Calculated properties

| crystal | space group | case | theory | remark | result | measured |
|---|---|---|---|---|---|---|
| SrFe2O6 | P63/mcm | on the lattice of SrRu2O6 | MACE-MPA-0 (machine-learned potential) | - | elastic constant C44 21.58 GPa; Poisson's ratio (Hill average) 0.282; longitudinal speed of sound in a polycrystal 4.838 km/s; transverse speed of sound in a polycrystal 2.665 km/s; elastic Debye temperature 360.8 K | - |
| PtCo4Ti | F-43m, No. 216 | - | r²SCAN+rVV10 | doubtful | elastic constant C44 87.38 GPa; largest spin moment on one atom 1.876 μB; orbital moment of the most magnetic element 0.044 μB; Poisson's ratio (Hill average) 0.328; longitudinal speed of sound in a polycrystal 5.493 km/s; transverse speed of sound in a polycrystal 2.778 km/s | - |
| InGa2BP4 | R3m | - | GFN1-xTB (tight binding) | - | elastic constant C44 33.61 GPa; Poisson's ratio (Hill average) 0.323; Vickers hardness (empirical estimate) 5.098 GPa; longitudinal speed of sound in a polycrystal 5.742 km/s; transverse speed of sound in a polycrystal 2.938 km/s; elastic Debye temperature 357.2 K | - |
| NbNi2Sn | Fm-3m | - | DFT (LDA) | - | elastic constant C44 84.43 GPa; Poisson's ratio (Hill average) 0.401; longitudinal speed of sound in a polycrystal 5.199 km/s; transverse speed of sound in a polycrystal 2.116 km/s; elastic Debye temperature 296.3 K | Debye temperature = 206 K (calorimetric, low-temperature specific heat) |
| RbRhS2 | R3m | - | PET-OMAD-S (machine-learned potential) | - | elastic constant C44 31.66 GPa; Poisson's ratio (Hill average) 0.285; longitudinal speed of sound in a polycrystal 4.784 km/s; transverse speed of sound in a polycrystal 2.625 km/s; elastic Debye temperature 318.2 K | - |
| Mg2Cd2S3Te | R3m | - | MACE-MPA-0+D3(BJ) (machine-learned potential) | - | elastic constant C44 8.74 GPa; Poisson's ratio (Hill average) 0.385; longitudinal speed of sound in a polycrystal 4.085 km/s; transverse speed of sound in a polycrystal 1.764 km/s; elastic Debye temperature 199.2 K | - |
| CdCuLaAs2 | P3m1, No. 156 | - | PET-OMAD-S (machine-learned potential) | - | elastic constant C44 2.49 GPa; Poisson's ratio (Hill average) 0.394 | - |
| Ga3Co2Zr3 | P-62m, No. 189 | - | PET-OMat-S (machine-learned potential) | - | elastic constant C44 81.34 GPa; Poisson's ratio (Hill average) 0.284; longitudinal speed of sound in a polycrystal 5.238 km/s; transverse speed of sound in a polycrystal 2.875 km/s; elastic Debye temperature 371.7 K | - |
| Al5Cu3NiIr | P4mm, No. 99 | - | MACE-MPA-0 (machine-learned potential) | - | elastic constant C44 90.21 GPa; Poisson's ratio (Hill average) 0.346; longitudinal speed of sound in a polycrystal 5.532 km/s; transverse speed of sound in a polycrystal 2.686 km/s; elastic Debye temperature 382.4 K | - |
| Sb6WO12 | R-3 | - | PET-OMat-S (machine-learned potential) | - | elastic constant C44 11.47 GPa; Poisson's ratio (Hill average) 0.189; longitudinal speed of sound in a polycrystal 2.219 km/s; transverse speed of sound in a polycrystal 1.374 km/s; elastic Debye temperature 173.4 K | - |
| ScB4As5 | I-4, No. 82 | - | PET-MAD-S 1.6+D3(BJ) (machine-learned potential) | - | elastic constant C44 43.08 GPa; Poisson's ratio (Hill average) 0.357; longitudinal speed of sound in a polycrystal 5.511 km/s; transverse speed of sound in a polycrystal 2.602 km/s; elastic Debye temperature 346.8 K | - |
| Co3Fe2Mn2 | R3m, No. 160 | - | MEAM (force field) | - | elastic constant C44 50.71 GPa; Poisson's ratio (Hill average) 0.348; longitudinal speed of sound in a polycrystal 5.713 km/s; transverse speed of sound in a polycrystal 2.758 km/s; elastic Debye temperature 406.9 K | - |
| TiTa2Cu | P4mm | - | PET-OMat-S (machine-learned potential) | - | elastic constant C44 61.26 GPa; Poisson's ratio (Hill average) 0.379 | - |
| ZnCa4Se5 | R-3m, No. 166 | - | MACE-MPA-0 (machine-learned potential) | - | elastic constant C44 23.16 GPa; Poisson's ratio (Hill average) 0.371; longitudinal speed of sound in a polycrystal 4.102 km/s; transverse speed of sound in a polycrystal 1.855 km/s; elastic Debye temperature 212.6 K | - |
| LiCuPdLa | R3m, No. 160 | - | PET-OMat-S (machine-learned potential) | - | elastic constant C44 23.22 GPa; Poisson's ratio (Hill average) 0.315; longitudinal speed of sound in a polycrystal 3.723 km/s; transverse speed of sound in a polycrystal 1.935 km/s; elastic Debye temperature 236.5 K | - |
| In5PdY3 | P-62m, No. 189 | - | PET-MAD-S 1.6 (machine-learned potential) | - | elastic constant C44 54.11 GPa; Poisson's ratio (Hill average) 0.266; longitudinal speed of sound in a polycrystal 4.208 km/s; transverse speed of sound in a polycrystal 2.374 km/s; elastic Debye temperature 272.1 K | - |
| GaInSe2 | P3m1, No. 156 | - | MACE-MPA-0+D3(BJ) (machine-learned potential) | - | elastic constant C44 11.66 GPa; Poisson's ratio (Hill average) 0.253 | - |
| Ni2AgAl4 | R-3m | - | MACE-MPA-0 (machine-learned potential) | - | elastic constant C44 29.58 GPa; Poisson's ratio (Hill average) 0.320; longitudinal speed of sound in a polycrystal 5.110 km/s; transverse speed of sound in a polycrystal 2.631 km/s; elastic Debye temperature 345.5 K | - |
| GaCdAsSe | R3m, No. 160 | on the lattice of CdGaSbSe | DFT (r2SCAN) | - | elastic constant C44 23.17 GPa; Poisson's ratio (Hill average) 0.191; longitudinal speed of sound in a polycrystal 3.688 km/s; transverse speed of sound in a polycrystal 2.280 km/s; elastic Debye temperature 244.0 K | - |
| Al6N2P3As | P3m1, No. 156 | - | MACE-MPA-0 (machine-learned potential) | - | elastic constant C44 36.93 GPa; Poisson's ratio (Hill average) 0.330; Vickers hardness (empirical estimate) 5.838 GPa; longitudinal speed of sound in a polycrystal 7.337 km/s; transverse speed of sound in a polycrystal 3.698 km/s; elastic Debye temperature 475.4 K | - |
| Fe3Co2Al3 | R3m | - | EAM (force field) | - | elastic constant C44 49.33 GPa; Poisson's ratio (Hill average) 0.309; longitudinal speed of sound in a polycrystal 5.929 km/s; transverse speed of sound in a polycrystal 3.116 km/s; elastic Debye temperature 444.7 K | - |
| InCdAsTe | R3m, No. 160 | - | DFT (r2SCAN) | - | elastic constant C44 17.01 GPa; Poisson's ratio (Hill average) 0.314; longitudinal speed of sound in a polycrystal 3.636 km/s; transverse speed of sound in a polycrystal 1.893 km/s; elastic Debye temperature 199.3 K | - |
| Bi2O2Te | I4/mmm | - | DFT (r2SCAN) | - | elastic constant C44 22.84 GPa; Poisson's ratio (Hill average) 0.309; longitudinal speed of sound in a polycrystal 3.658 km/s; transverse speed of sound in a polycrystal 1.924 km/s; elastic Debye temperature 234.6 K | - |
| potassium metal (K) | Im-3m, No. 229 | - | DFT (LDA) | - | elastic constant C44 4.08 GPa; Poisson's ratio (Hill average) 0.328 | C44 = 1.88 GPa (cubic, single crystal, 295 K), Poisson's ratio = 0.35 (bcc, 298 K, annealed) |
| SnCoTiLi | F-43m, No. 216 | - | hybrid DFT (HSE06) | - | elastic constant C44 84.37 GPa; Poisson's ratio (Hill average) 0.259; longitudinal speed of sound in a polycrystal 5.864 km/s; transverse speed of sound in a polycrystal 3.345 km/s; elastic Debye temperature 462.7 K | - |
| Pt2Hf | I4/mmm, No. 139 | - | PET-OMAD-S (machine-learned potential) | - | elastic constant C44 72.37 GPa; Poisson's ratio (Hill average) 0.370 | - |
| ZnAgRhY3Mg3 | P-6, No. 174 | - | PET-MAD-S 1.6 (machine-learned potential) | - | elastic constant C44 40.16 GPa; Poisson's ratio (Hill average) 0.313; longitudinal speed of sound in a polycrystal 4.286 km/s; transverse speed of sound in a polycrystal 2.236 km/s; elastic Debye temperature 263.8 K | - |
| SrMg2Au2Al2 | R-3m | - | PET-OMat-S (machine-learned potential) | - | elastic constant C44 20.14 GPa; Poisson's ratio (Hill average) 0.291; longitudinal speed of sound in a polycrystal 3.704 km/s; transverse speed of sound in a polycrystal 2.010 km/s; elastic Debye temperature 235.6 K | - |
| BeKP | P6_3/mmc, No. 194 | - | MACE-MPA-0 (machine-learned potential) | - | elastic constant C44 17.20 GPa; Poisson's ratio (Hill average) 0.229; longitudinal speed of sound in a polycrystal 6.835 km/s; transverse speed of sound in a polycrystal 4.054 km/s; elastic Debye temperature 481.3 K | - |
| Pd5Co3 | P4/mmm, No. 123 | - | MEAM (force field) | - | elastic constant C44 125.1 GPa; Poisson's ratio (Hill average) 0.321; longitudinal speed of sound in a polycrystal 6.032 km/s; transverse speed of sound in a polycrystal 3.099 km/s; elastic Debye temperature 435.3 K | - |
| MnNi7 | I4/mmm | - | MEAM (force field) | - | elastic constant C44 111.6 GPa; Poisson's ratio (Hill average) 0.305; longitudinal speed of sound in a polycrystal 5.789 km/s; transverse speed of sound in a polycrystal 3.066 km/s; elastic Debye temperature 457.4 K | - |
| Al7CaSr2 | P-4m2, No. 115 | - | MACE-MPA-0 (machine-learned potential) | - | elastic constant C44 23.53 GPa; Poisson's ratio (Hill average) 0.277; longitudinal speed of sound in a polycrystal 5.190 km/s; transverse speed of sound in a polycrystal 2.885 km/s; elastic Debye temperature 329.5 K | - |